Crystal; Space group; System; observed; Method; Remark; Result
AlIn3P3Sb; Pm, No. 6; -; -; DFT-PBEsol; -; formation energy -0.20 eV/atom
Hf2CN; Pnnm, No. 58; -; -; DFT-PBEsol; -; density of states within about 0.2 eV of the Fermi level 0.325 states/eV per atom
C2BrNO; P-1, No. 2; -; -; r²SCAN+D3(BJ); -; formation energy -0.03 eV/atom
CaCuSb; P4/nmm, No. 129; -; -; DFT (r2SCAN); -; "lattice constant a 4.457 Å; lattice constant c 6.915 Å; density 5.450 g/cm³; mean distance to the nearest neighbour 2.834 Å; mean distance from Sb to its 4 nearest neighbours 2.718 Å"
In2Al2PAs3; P-4m2, No. 115; +2% biaxial strain in the (110) plane, other dimensions held; -; DFT (r2SCAN); -; lowest optical phonon at the zone centre (negative if imaginary) 60.46 cm⁻¹
RbInGeBr6; P312, No. 149; -; -; hybrid DFT (HSE06); -; calculated smallest direct gap 3.335 eV
MgHg3ZnS5; R3m; -; -; DFT (r2SCAN); -; volume 24.0 Å³/atom
Ti4Pt4Sn3Si; Pmm2, No. 25; -; -; DFT-PBEsol; doubtful; "mean electronic relative permittivity 19.69; mean lattice thermal conductivity at 300 K 13.72 W/(m K); mean lattice thermal conductivity at 300 K with a single isotope of each element 13.93 W/(m K); long-wavelength refractive index (mean over directions) 4.437"
B1 gallium nitride; -; +1.5% biaxial strain in the (110) plane; unstrained GaN (P63mc): volume = 11.52 Å³/atom (diffraction); DFT (r2SCAN); -; volume 9.6 Å³/atom
HfCu3S4; P-43m, No. 215; -; -; SOGGA; -; calculated band gap 0.00 eV
Pb5SSe3Te; I4mm, No. 107; -2.25% uniaxial strain along [001]; -; WC; -; volume 29.0 Å³/atom
ZrRh2Zn; Fm-3m, No. 225; -; -; PBEsol+DMFT; -; "largest lasting moment of a d shell in the paramagnet 0.000 μB; largest instantaneous moment of a d shell 1.161 μB; mass enhancement of the quasiparticles 1.048"
magnesium boron nitride; P4/mmm, No. 123; -; -; DFT-PBEsol; without LO-TO splitting; highest zone-center phonon frequency 1740 cm-1
Cu3Rh2Pt; P3m1; -; -; DFT-PBEsol; -; formation energy 0.04 eV/atom
Li2MgCdN2; R3m, No. 160; -; -; PET-OMat-S (machine-learned potential); -; "elastic constant C44 76.73 GPa; Poisson's ratio (Hill average) 0.262; longitudinal speed of sound in a polycrystal 6.224 km/s; transverse speed of sound in a polycrystal 3.534 km/s; elastic Debye temperature 515.2 K"
Zr2Co2Ag; Immm, No. 71; +1.5% biaxial strain in the (001) plane, other dimensions held; -; TM; -; net magnetic moment 0.17 μB/atom
Sn3MgSe2Te2; R3m, No. 160; -; -; PET-OMat-S (machine-learned potential); -; bulk modulus 32 GPa
AgInGa; Ima2; on the lattice of AgInSn; -; DFT-PBEsol; -; "density of states within about 0.2 eV of the Fermi level 0.430 states/eV per atom; Drude plasma energy (mean over directions) 6.972 eV; resistivity times mean free path, ρλ (mean over directions) 10.57 10⁻¹⁶ Ω m²"
GaAl2N3; P4/nmm, No. 129; +2.4% biaxial strain in the (110) plane; GaAl2N3 (alloy, P63mc): band gap = 4.87 eV (film, optical transmittance and reflectance); DFT (r2SCAN); -; calculated band gap 2.42 eV
Ba2Te2SeS; P1, No. 1; -; -; DFT-PBEsol; -; elastic Debye temperature 128.7 K
Ti4Ta4CrMo; P-1, No. 2; -3.6% biaxial strain in the (001) plane; -; HSE12; -; calculated band gap 0.00 eV
CoRh3Si8; P422; -; -; SevenNet-l3i5 (machine-learned potential); -; "highest zone-centre vibration of the computed cell 357.9 cm⁻¹; energy of mixing from CoSi2 and RhSi2 in the I4/mcm structure 13.89 meV/atom"
Mo2Ti3Mn; R-3m, No. 166; on the lattice of Ta2Ti3Mn; -; hybrid DFT (HSE06); doubtful: the k-mesh, or the interpolation on it, may be too coarse; density of states within about 0.2 eV of the Fermi level 0.609 states/eV per atom
MgAu3B; Amm2, No. 38; -; -; DFT-PBEsol; -; formation energy 0.06 eV/atom
Cs2AgAlCl6; Fm-3m, No. 225; on the lattice of Cs2KAlCl6; -; HSE06+BSE; -; binding energy of the lowest direct exciton 1.201 eV
Li2Cu; I4/mmm; -; -; HSE12s; -; "density of states within about 0.2 eV of the Fermi level 0.345 states/eV per atom; mean Fermi velocity 7.825 10⁵ m/s"
CsKLi2ZrSe4; P2, No. 3; -; -; AM05; doubtful: it includes the strain energy of another functional's geometry; energy of mixing from Cs2Li2ZrSe4 and K2Li2ZrSe4 in the C222 structure 1.374 meV/atom
CuPt3Al8; Pm-3m, No. 221; -; -; hybrid DFT (HSE06); -; density of states within about 0.4 eV of the Fermi level 0.334 states/eV per atom
potassium tellurate; I-42m, No. 121; -; -; DFT (LDA); -; static dielectric constant 4.0
Lu4N2S2Se; C2/m; -; -; DFT-PBEsol; -; volume 19.7 Å³/atom
bcc potassium; -; +1% biaxial strain in the (001) plane; unstrained K (Im-3m): volume = 71.77 Å³/atom (66 K, diffraction); optPBE-vdW; -; volume 71.5 Å³/atom
Heusler HfCu2Al; Fm-3m, No. 225; -; -; PET-OMat-S (machine-learned potential); -; volume 14.9 Å³/atom